Benchmark for AgZn2GaSe4 (I-42m)

Lattice constant c. Calculations give 11.21 Å with r2SCAN and 11.26 Å with HSE06. Measurements give 11.337 Å (polycrystal, powder X-ray diffraction).

Lattice constant a. Calculations give 5.852 Å with HSE06 and 5.824 Å with r2SCAN. Measurements give 5.724 Å (polycrystal, powder X-ray diffraction).